Computed values

At the r2SCAN level, NaClO4 in Pnma, No. 62 shows a Cl 3p orbital occupancy per atom of 1.4, a DOS-weighted average of E − E_VBM over occupied Cl 3p states of -7.24 eV, an O 2p orbital occupancy per atom of 4.7 and a DOS-weighted average of E − E_VBM over occupied O 2p states of -2.72 eV.
According to r2SCAN, lanthanum vanadium sulfide (LaVS3) in Pnma, No. 62 has a stiffness coefficient c44 of 55.2 GPa, a stiffness coefficient c55 of 52.3 GPa and a stiffness coefficient c66 of 64.2 GPa.
At the r2SCAN+U level, manganese gallium oxide (Mn3Ga2O8) in C2/m, No. 12 shows a Mn 3d orbital occupancy per atom of 4.9, a DOS-weighted average of E − E_VBM over occupied Mn 3d states of -3.93 eV, a Ga 4s orbital occupancy per atom of 0.5, a DOS-weighted average of E − E_VBM over occupied Ga 4s states of -6.58 eV, a Ga 4p orbital occupancy per atom of 0.7 and a DOS-weighted average of E − E_VBM over occupied Ga 4p states of -4.56 eV.
At the r2SCAN level, Cs2SbF5 in Cmcm, No. 63 shows a mean Cs Bader volume of 34.5 Å³, a mean Sb Bader volume of 20.2 Å³ and a mean F Bader volume of 16.3 Å³.
According to r2SCAN, the Ti-W compound TiW5 in Cmmm, No. 65 has a total DOS at the Fermi energy calculated with SOC of 0.49 per eV per atom and a cohesive energy E_c including the spin-orbit interaction of 7.17 eV per atom.
At the r2SCAN+rVV10 level, C9H5FN2O3 in P21/c, No. 14 shows a mean C Bader volume of 9.7 Å³, a mean H Bader volume of 5.9 Å³, a mean O Bader volume of 14.9 Å³, a mean N Bader volume of 11.2 Å³ and a mean F Bader volume of 15.0 Å³.
At the r2SCAN level, scandium nickel silicide (Sc2Ni3Si4) in Cmce, No. 64 shows a small-sphere absorption in water over the 400–700 nm range of 15 μm²/μm³ and a small-sphere absorption in water over the 700–1350 nm range of 5.1 μm²/μm³.
At the r2SCAN level, strontium manganese sulfide (SrMnS2) in Cmcm, No. 63 shows an electron density-of-states effective mass of 0.97 m₀, a conduction-band effective DOS at 300 K of 2.4e+19 per cm³, a gap to the next-higher conduction band in the same spin channel of 0.37 eV, a hole effective mass of 1.8 m₀, a hole DOS effective mass of 2.8 m₀ and a VB effective density of states at 300 K of 1.2e+20 per cm³.
At the HSE06 level, M-YTaO4 shows a computed minimum vertical gap between the valence and conduction bands of 5.91 eV, a computed E_g (with SOC) of 5.75 eV and a computed direct gap E_g,dir with spin-orbit coupling included of 5.91 eV. Experimentally, it has an optical gap of 5.0 eV (single crystal, absorption edge from Tauc plots of polarized transmittance) and a band gap of 5.0 eV (transmittance).
According to r2SCAN+rVV10, Rb3NdTb2Se6 in C2/m (remark: 4f levels left out) has a computed bandgap energy of 2.2 eV.
According to r2SCAN, the Mg-Ni-Ga compound MgNi6Ga5 in Cmmm, No. 65 has an interband ε_2 at 3 eV of 7.9 and an interband ε_2 at 5 eV of 10.
At the r2SCAN level, the V-Mn-Al compound VMn5Al4 in P4/mmm, No. 123 shows a B_0 of 91 GPa.
According to r2SCAN+U, ZnCrO(AsO4) in Pnma, No. 62 has a modulus of elasticity in shear of 40.4 GPa, a Young's modulus of 103 GPa, a Poisson ratio of 0.27, a density of 4.73 g/cc, a bulk modulus B of 56.3 GPa and a universal elastic anisotropy index of 3.4.
According to r2SCAN, the Ta-Al compound Ta3Al in Cmcm, No. 63 has a mean Ta Bader volume of 18.6 Å³ and a mean Al Bader volume of 13.7 Å³.
According to r2SCAN, the Ca-Ir-Ga compound Ca4IrGa12 in Im-3m, No. 229 has an average QTAIM charge of Ca of 1.30 e, an average QTAIM charge of Ir of -1.36 e and an average QTAIM charge of Ga of -0.32 e.
At the r2SCAN+rVV10 level, Tl6O2Se in P31m, No. 157 shows a Se 4p orbital occupancy per atom of 4.5 and a DOS-weighted average of E − E_VBM over occupied Se 4p states of -2.10 eV.
At the r2SCAN level, yttrium scandium germanide (YScGe2) in Amm2, No. 38 shows a distance between nearest germanium atoms of 2.64 Å, a nearest-neighbour bond length d(Y–Ge) of 2.86 Å and a nearest-neighbour bond length d(Sc–Ge) of 2.89 Å.
At the r2SCAN level, Ba3Ga2ZrO8 in P-3m1 shows a Zr 4d orbital occupancy per atom of 1.9, a DOS-weighted average of E − E_VBM over occupied Zr 4d states of -3.29 eV, an O 2p orbital occupancy per atom of 5.1 and a DOS-weighted average of E − E_VBM over occupied O 2p states of -1.89 eV.
According to r2SCAN, rubidium cobalt plutonium sulfide (RbCoPuS3) in Cmcm, No. 63 has a ΔH_f of -1.5 eV per atom.
At the r2SCAN level, the Sr-Sc-Zn compound SrSc2Zn9 in R-3m, No. 166 shows an average volume per atom of 17 Å³/atom.
At the r2SCAN+rVV10 level, RbCuAu2S2 in C2/m shows a B_0 of 20 GPa.
According to r2SCAN+rVV10, C12H8N2NaO8P in P-1, No. 2 has a computed minimum vertical gap between the valence and conduction bands of 2.69 eV.
At the r2SCAN+rVV10 level, RbSc5Te8 in C2/m shows an electric field gradient (EFG) V_zz at rubidium nuclei of 2.95 ×10²¹ V/m², a η of the EFG at Rb of 0.68, a Rb NQCC (absolute value) of 9.52 MHz and a frequency of the uppermost Rb NQR line of 5.11 MHz.
At the r2SCAN level, Sc2Cr2Si2C in C2/m, No. 12 shows an average volume per atom of 14 Å³/atom.